Computed values

At the DFT (r2SCAN) level, cubic Laves phase ZrNi2 shows a volume of 13.8 Å³ per atom. Experiment gives it a volume of 13.78 Å³/atom (diffraction). According to hybrid DFT (HSE06), ordered Zr0.5Hf0.5O2 (P2/c) (cell parameters taken from ZrTiO4) has a calculated min. direct gap of 6.096 eV.